At the PBE+D4 level, the (11-20) surface of MgCdSSe (R3m) (6.2 Å film) shows an ionization potential (IP) of 5.95 eV.

At the DFT (PBE) level, a (110) film of LiZnN (about 10 Å thick, with Cu for the outermost Li) shows a nearest-neighbor distance averaged over all atoms of 2.003 Å, an out-of-plane distance between the outermost atoms of 9.765 Å and a substituent–host NN distance in the slab of 1.800 Å.

According to HSE06 hybrid DFT, Mg2Cd2S3Te (Pm, No. 6) has a theoretical band-gap energy of 2.15 eV.

At the DFT (PBE) level, GaTa12Ge3 (Fm-3, No. 202) shows an atomic volume of 17.4 A^3/atom.

At the LAK level, BaPbSn2O6 (Fm-3m) shows an atomic volume of 14.1 A^3/atom.

At the DFT-LDA level, an AgCo(11-20) slab (P-6m2, No. 187) (film thickness 9.3 Å) (remark: doubtful: it includes the strain energy of another functional's geometry) shows a surface energy σ of 1.56 J/m².

According to DFT (PBE), a (10-10)-oriented film of magnesium telluride (ca. 12 Å thick, outermost tellurium exchanged for selenium) has a nearest-neighbor distance averaged over all atoms of 2.662 Å, an out-of-plane distance between the outermost atoms of 8.947 Å and a substituent–host NN distance in the slab of 2.478 Å.

According to DFT (PBE), HfTiO4 (P21) has a minimum interatomic distance of 1.873 Å.

According to WC, C_N in layered hexagonal aluminum nitride (P63/mmc, No. 194) (substitution level 1/24) (remark: doubtful: it includes the strain energy of another functional's geometry) has an energy of substitution of 4.89 eV.

At the DFT (PBEsol) level, a Ge2BiSbTe5(010) slab (Cm, No. 8) (film thickness 9.1 Å) (remark: doubtful) shows a WF of 4.60 eV.

According to PET-OMat-S (machine-learned potential), a NiFeSi4(11-20) slab (R-3m, No. 166) (film thickness 3.8 Å) has a surface energy σ of 1.47 J/m².

At the PBE0@PBE level, a two-dimensional structure of Bi2Sb2SeTe5 shows a CBM depth below vacuum of 4.10 eV.

At the DFT-LDA level, an ordered CdS0.6Se0.4(100) slab (I-4m2, No. 119) (film thickness 4.2 Å) shows an ionization potential (IP) of 6.05 eV.

At the GFN1-xTB (tight binding) level, a neutral Ge-on-Si antisite (next to 3 Ge and 1 Sn) in SnGe7Si2 (Cm) (40-atom cell) shows a near-Fermi-level density of states (DOS, window half-width ≈ 0.4 eV) of 0.085 states/eV per atom.

At the PBE+D3 level, antifluorite lithium selenide shows a theoretical smallest direct gap of 3.644 eV.

At the PET-MAD-S 1.6 (machine-learned potential) level, a NiPtSi2(010) slab (Pmc21, No. 26) (film thickness 17.3 Å) shows a surface energy σ of 2.37 J/m².

According to vdW-DF2, a sheet of InGaSe2 (Cm) (2 layers) (remark: doubtful) has an ionization potential (IP) of 5.75 eV.

At the optB88-vdW level, the (100) surface of HfO2 (P42/nmc) (10.8 Å film) shows a theoretical band-gap energy of 3.82 eV. In experiments on bulk HfO2 (phase not stated), the band gap is 5.6 eV.

According to revTPSS, Bi substituting for Si (site 1 of 3) in SnSiGe2 (Pm) (1 in 6) (remark: doubtful: it includes the strain energy of another functional's geometry) has an energy of substitution of 0.79 eV.

According to rev-vdW-DF2, a corundum-type indium oxide(0001) slab (R-3c, No. 167) (film thickness 9.8 Å) (remark: doubtful: it includes the strain energy of another functional's geometry) has a surface energy σ of 1.31 J/m².

At the DFT (PBEsol) level, TiCu (P-6m2) shows an atomic volume of 13.8 A^3/atom. Experiment gives TiCu (P4/mmm) a volume of 14.08 Å³/atom (diffraction).

According to rev-vdW-DF2, P substituting for Se (site 3 of 3) in NbWSe3Te (P3m1) (under -1% of biaxial strain in the (0001) plane, 1 in 12) (remark: doubtful) has a near-Fermi-level density of states (DOS, window half-width ≈ 0.4 eV) of 0.534 states/eV per atom.

According to DFT (PBE), a WZ indium phosphide(10-10) slab (film thickness 10.9 Å) has a CBM depth below vacuum of 4.20 eV. When InP (F-43m) is measured, the electron affinity is 4.35 eV.

At the optB86b-vdW level, a sheet of brucite MgH2O2 (P-3m1) (2 layers) shows a hole effective mass (harmonic mean over directions) of 1.046 m0.

According to r2SCAN meta-GGA, B4N3As (Pmm2) has a near-Fermi-level density of states (DOS, window half-width ≈ 0.4 eV) of 0.016 states/eV per atom.

According to PBE+D3, S phase (Al2CuMg) has a near-Fermi-level density of states (DOS, window half-width ≈ 0.4 eV) of 0.259 states/eV per atom.

At the DFT (PBE) level, a Cd2PCl(11-20) slab (P3m1, No. 156) (film thickness 8.6 Å) (remark: doubtful: it includes the strain energy of another functional's geometry) shows a surface energy σ of 0.18 J/m².

At the DFT (PBE) level, a two-dimensional structure of ordered Sb2Se1.5Te1.5 (remark: doubtful) shows a CBM depth below vacuum of 4.40 eV.

According to DFT (PBE), MgCaH4 (I41md, No. 109) has a hole effective mass (harmonic mean over directions) of 1.278 m0.

According to r2SCAN meta-GGA, Cs3CoF6 (Fm-3m) (remark: not the ground state) has a net magnetization of 0.40 Bohr magnetons per atom.

According to DFT (PBE), a (0001) slab of sapphire (alumina) (film thickness 6.6 Å) has a CBM depth below vacuum of 1.98 eV. When Al2O3 (amorphous) is measured, the electron affinity is 3 eV.

According to revPBE, a (001) film of ZrC (about 9 Å thick, with Mo for the outermost Zr) has a WF of 3.77 eV.